HSE06 predicts that Y<sub>8</sub>(CN<sub>2</sub>)<sub>3</sub>N<sub>6</sub> [P-31m] has a formation energy of -1.3 eV/atom.
r2SCAN predicts that RuGe [Pm-3m] has a formation energy of -0.2 eV/atom.
r2SCAN+U gives Pb<sub>2</sub>HfO<sub>4</sub> [R-3m] a formation energy of -2.3 eV/atom.
r2SCAN gives Ho<sub>5</sub>Tm<sub>3</sub>Os<sub>2</sub>Al<sub>2</sub> [F-43m] a formation energy of -0.4 eV/atom.
r2SCAN+rVV10 gives RbLi2Bi3Te3S3 [C2/m] a formation energy of -0.7 eV/atom.
r2SCAN gives Hf<sub>6</sub>Pb<sub>3</sub>C<sub>4</sub> [P6<sub>3</sub>/mmc] a formation energy of -0.8 eV/atom.
r2SCAN gives Zn<sub>17</sub>Hf<sub>18</sub>N<sub>36</sub> [P3m1] a formation energy of -1.1 eV/atom.
r2SCAN gives Ba<sub>2</sub>Rh<sub>2</sub>Al [Immm] a formation energy of -0.4 eV/atom.
r2SCAN+rVV10 gives Al2Ge5O13 [P2/m] a formation energy of -2.3 eV/atom.
r2SCAN+rVV10 predicts that PbTiO<sub>4</sub> [P2<sub>1</sub>/c] has a formation energy of -2.1 eV/atom.
r2SCAN gives Na<sub>3</sub>Mg<sub>2</sub>Nb<sub>9</sub>Ru<sub>2</sub> [P4/mmm] a formation energy of -0.1 eV/atom.
r2SCAN gives NiZr4Te8 [P-3m1] a formation energy of -0.9 eV/atom.
r2SCAN gives MgHf<sub>4</sub>Ti<sub>7</sub>N<sub>12</sub> [P2/m] a formation energy of -1.9 eV/atom.
r2SCANh predicts that Mg<sub>7</sub>Be<sub>8</sub>InS<sub>16</sub> [P-4] has a formation energy of -1.3 eV/atom.
r2SCAN predicts that Sc<sub>2</sub>V<sub>2</sub>C<sub>3</sub> [C2/m] has a formation energy of -0.7 eV/atom.
HSE06+D3 predicts that β-GeSe<sub>2</sub> [P2<sub>1</sub>/c] has a formation energy of -0.3 eV/atom. As measured, it has a formation enthalpy of -102 kJ/mol (by combustion calorimetry in fluorine).
r2SCAN+rVV10 gives LiAgP<sub>2</sub>S<sub>6</sub> [C2/m] a formation energy of -0.5 eV/atom.
r2SCAN predicts that CaTh<sub>2</sub>Sb<sub>3</sub> [Immm] has a formation energy of -1.2 eV/atom.
r2SCAN+rVV10 predicts that ordered BeTe<sub>0.5</sub>Se<sub>0.5</sub> [Pna2<sub>1</sub>] has a formation energy of -0.7 eV/atom.
r2SCAN+rVV10 gives Ru<sub>2</sub>SnTe [Pmn2<sub>1</sub>] a formation energy of 0.0 eV/atom.
r2SCAN gives Sn<sub>2</sub>Te<sub>3</sub> [R-3m] a formation energy of -0.2 eV/atom.
r2SCAN gives ZnRh<sub>2</sub>Se<sub>4</sub> [Fd-3m] a formation energy of -0.6 eV/atom.
r2SCAN+U gives CuMo<sub>4</sub>O<sub>12</sub> [P-1] a formation energy of -1.8 eV/atom.
HSE06 predicts that Ba3Cu2ScInO5Te2 [Cmcm] has a formation energy of -2.1 eV/atom.